Q: What does SevenNet-l3i5 (machine-learned potential) give for wurtzite AlN [P63mc] (-1.6% biaxial strain in the (0001) plane) (remark: without LO-TO splitting)?
A: The highest phonon wavenumber at q = 0 (without LO–TO splitting) is 743 1/cm.
In the lab, AlN (F-43m) shows a highest zone-centre phonon of 646 cm⁻¹ (film, infrared spectroscopic ellipsometry).

Task: estimate the MACE-MPA-0 (machine-learned potential) result for PtCoSi₂ [#4] (remark: without LO-TO splitting).
Answer: highest phonon wavenumber at q = 0 (without LO–TO splitting) 341 1/cm

Task: estimate the PBE+D3(BJ) result for CdCl₂ [#166] (+2% uniaxial strain along [11-20], other dimensions held) (remark: without LO-TO splitting).
Answer: highest phonon wavenumber at q = 0 (without LO–TO splitting) 220 1/cm

Q: What does GFN1-xTB (tight binding) give for Al₅PAs₄ [#160] (remark: without LO-TO splitting)?
A: The highest phonon wavenumber at q = 0 (without LO–TO splitting) is 418 1/cm.